Calculated properties

Q: What does DFT (PBEsol) give for ordered K0.8Na0.2Cl [Immm]?
A: The mean atomic volume is 29 Å³/atom.

Q: What does PET-OMat-S (machine-learned potential) give for ordered Mg0.75Zn0.25O [P-43m]?
A: The mean atomic volume is 12 Å³/atom.

Q: What does DFT (PBEsol) give for Ti3CN2 [Immm]?
A: The mean atomic volume is 9 Å³/atom.

Task: estimate the DFT-LDA result for Co2Ni2GeSi3 [Pm].
Answer: mean atomic volume 12 Å³/atom

Q: What does DFT (PBEsol) give for cadmium(II) telluride?
A: The mean atomic volume is 34 Å³/atom.
As measured, it has a volume of 34.01 Å³/atom (diffraction).

Q: What does PBE+D3 give for ordered GaSb0.25P0.75 [P-43m]?
A: The mean atomic volume is 23 Å³/atom.

Task: estimate the DFT (PBEsol) result for ordered SiTe1.5S0.5 [C2].
Answer: mean atomic volume 30 Å³/atom

Q: What does DFT (PBE) give for KNaGe7 [P3m1]?
A: The mean atomic volume is 22 Å³/atom.

Task: estimate the DFT (PBE) result for InAl2PAs2 [Imm2].
Answer: mean atomic volume 24 Å³/atom

Task: estimate the DFT (PBE) result for ordered ZnS0.6Se0.4 [R3m].
Answer: mean atomic volume 21 Å³/atom

Task: estimate the PET-OMat-S (machine-learned potential) result for MnCoFeNi5 [P4/mmm].
Answer: mean atomic volume 11 Å³/atom

Q: What does DFT (PBEsol) give for altaite (lead monotelluride)?
A: The mean atomic volume is 33 Å³/atom.
In experiments on PbTe (Fm-3m), the volume is 33.36 Å³/atom (120 K, diffraction).

Task: estimate the r2SCAN meta-GGA result for beta-stannous telluride.
Answer: mean atomic volume 32 Å³/atom
In experiments on it, the volume is 31.45 Å³/atom (diffraction).

Task: estimate the PET-MAD-S 1.6 (machine-learned potential) result for YSc2AlN4 [Cm].
Answer: mean atomic volume 12 Å³/atom

Q: What does PET-OMat-S (machine-learned potential) give for Ta3NbN4O4 [P1]?
A: The mean atomic volume is 11 Å³/atom.

Q: What does PET-OMat-S (machine-learned potential) give for PtCoGeSi [P4mm]?
A: The mean atomic volume is 14 Å³/atom.

Q: What does DFT (PBE) give for NiAl3 [C2/m]?
A: The mean atomic volume is 15 Å³/atom.

Q: What does MACE-MPA-0 (machine-learned potential) give for chalcopyrite lithium indium ditelluride?
A: The mean atomic volume is 33 Å³/atom.

Task: estimate the DFT (PBEsol) result for Mo2Re [Fmmm].
Answer: mean atomic volume 15 Å³/atom

Task: estimate the r2SCAN meta-GGA result for ordered Sn0.5Si0.5O2 [Cmmm].
Answer: mean atomic volume 10 Å³/atom

Q: What does MACE-MPA-0+D3(BJ) (machine-learned potential) give for hafnium(IV) silicate [Cmmm]?
A: The mean atomic volume is 10 Å³/atom.
Experiment gives HfSiO4 (I41/amd) a volume of 10.73 Å³/atom (diffraction).

Task: estimate the r²SCAN+D3(BJ) result for W3S5Se [Cm].
Answer: mean atomic volume 18 Å³/atom

Task: estimate the DFT-LDA result for Sc3TiN4 [Pm-3m].
Answer: mean atomic volume 10 Å³/atom

Task: estimate the PBE+D3(BJ) result for InAl3Ga2N6 [Cm].
Answer: mean atomic volume 12 Å³/atom

Task: estimate the DFT (PBE) result for TiAg3 [Imm2].
Answer: mean atomic volume 18 Å³/atom

Q: What does r2SCAN meta-GGA give for rock-salt tantalum(IV) carbide [Fm-3m]?
A: The mean atomic volume is 11 Å³/atom.
In experiments on it, the volume is 11.04 Å³/atom (diffraction).

Q: What does rev-vdW-DF2 give for GeTiO3 [R-3]?
A: The mean atomic volume is 14 Å³/atom.

Task: estimate the PET-OMat-S (machine-learned potential) result for NiPd3Ge2Si2 [Pm].
Answer: mean atomic volume 15 Å³/atom

Task: estimate the Stillinger-Weber (force field) result for Cd2Zn2S3Te [Pmm2].
Answer: mean atomic volume 24 Å³/atom

Q: What does PBE+D3(BJ) give for InScTe3 [Cm]?
A: The mean atomic volume is 30 Å³/atom.

Task: estimate the DFT (PBEsol) result for polar orthorhombic hafnium(IV) oxide [Pca21].
Answer: mean atomic volume 11 Å³/atom
Experiment gives HfO2 (P21/c) a volume of 11.53 Å³/atom (diffraction).

Task: estimate the SevenNet-0 (machine-learned potential) result for GaAlAsP [Cm].
Answer: mean atomic volume 22 Å³/atom